Within SevenNet-l3i5 (machine-learned potential), HfVCSi [R3m, No. 160] (remark: doubtful: it relaxed to a cell whose proportions differ from the given one's by over 8%) is found to have a Hill-averaged shear modulus GH of 74.27 GPa, a Hill-averaged Young's modulus of 198.2 GPa, a C11 of 291.9 GPa, a C12 of 144.3 GPa, a C13 of 152.5 GPa and a C33 of 312.8 GPa.

Experiment gives BN (P63mc) a Knoop hardness of 33.3 GPa (Knoop microhardness). Experiment gives BN (cubic, F-43m) a shear modulus of 405 GPa (polycrystal, 298 K) and a Poisson's ratio of 0.121 (298 K, isotropic aggregate average from single-crystal elastic constants). Experiment gives BN (hexagonal, P63/mmc) a Young's modulus of 33.78 GPa (ceramic, 298 K, hot-pressed, perpendicular to pressing). w-BN [P63mc, No. 186] was studied in GFN1-xTB (tight binding), where its Hill-averaged shear modulus GH equals 361.2 GPa, its Hill-averaged Young's modulus equals 827.1 GPa, its ΔE (vs. P-6m2 phase) equals -92.61 meV atom⁻¹, its νH equals 0.145 and its hardness (Vickers, empirical estimate) equals 54.53 GPa.

Within PET-OMAD-S (machine-learned potential), Ta4WNbC6 [P3m1, No. 156] is found to have a Hill-averaged shear modulus GH of 147.9 GPa, a Hill-averaged Young's modulus of 382.5 GPa, a C11 of 497.1 GPa, a C12 of 190.6 GPa, a C13 of 239.7 GPa and a C33 of 443.5 GPa.

NiAl7 [C2/m, No. 12] was studied in EAM (force field), where its Hill-averaged shear modulus GH equals 32.89 GPa, its Hill-averaged Young's modulus equals 87.68 GPa, its νH equals 0.333, its longitudinal wave velocity of the polycrystalline aggregate equals 6.237 km s⁻¹, its shear sound speed (polycrystalline) equals 3.120 km s⁻¹ and its Debye temperature derived from elastic moduli equals 420.6 K.

Within MACE-MPA-0 (machine-learned potential), TiCoNi2Al2 [Amm2, No. 38] is found to have a Hill-averaged shear modulus GH of 53.77 GPa, a Hill-averaged Young's modulus of 144.9 GPa, a νH of 0.347, a longitudinal wave velocity of the polycrystalline aggregate of 6.124 km s⁻¹, a shear sound speed (polycrystalline) of 2.962 km s⁻¹ and a Debye temperature derived from elastic moduli of 426.4 K.

Within PET-OMAD-S (machine-learned potential), K4AsI [I4/mmm, No. 139] is found to have a Hill-averaged shear modulus GH of 7.53 GPa, a Hill-averaged Young's modulus of 18.79 GPa, a C11 of 19.62 GPa, a C12 of 9.47 GPa, a C13 of 5.35 GPa and a C33 of 32.92 GPa.

Within PET-OMat-S (machine-learned potential), Ba2Ni2OS2F2 [I4/mmm] is found to have a Hill-averaged shear modulus GH of 38.36 GPa, a Hill-averaged Young's modulus of 97.28 GPa, a C11 of 134.4 GPa, a C12 of 58.75 GPa, a C13 of 42.35 GPa and a C33 of 90.80 GPa.

Within PET-OMat-S (machine-learned potential), In2Ga2AlN5 [R3m, No. 160] is found to have a Hill-averaged shear modulus GH of 80.75 GPa and a Hill-averaged Young's modulus of 204.4 GPa.

Within MACE-MPA-0 (machine-learned potential), MnFePtCo [P4mm] is found to have a Hill-averaged shear modulus GH of 63.88 GPa, a Hill-averaged Young's modulus of 171.7 GPa, a C11 of 265.7 GPa, a C12 of 94.87 GPa, a C13 of 182.3 GPa and a C33 of 224.3 GPa.

Within MS2, rock-salt GeS [Fm-3m] is found to have a Hill-averaged shear modulus GH of 51.64 GPa, a Hill-averaged Young's modulus of 124.5 GPa, a C11 of 191.8 GPa, a C12 of 9.73 GPa, a C44 of 34.66 GPa and a νH of 0.205.

Cd4SSe2Te [P3m1] was studied in PBEsol (remark: doubtful), where its Hill-averaged shear modulus GH equals 12.24 GPa, its Hill-averaged Young's modulus equals 33.96 GPa, its C11 equals 66.28 GPa, its C12 equals 46.22 GPa, its C13 equals 37.11 GPa and its C33 equals 77.51 GPa.

Within PET-OMat-S (machine-learned potential), FeCoSi [P-3m1, No. 164] is found to have a Hill-averaged shear modulus GH of 76.72 GPa, a Hill-averaged Young's modulus of 203.6 GPa, a C11 of 341.3 GPa, a C12 of 156.1 GPa, a C13 of 103.2 GPa and a C33 of 356.9 GPa.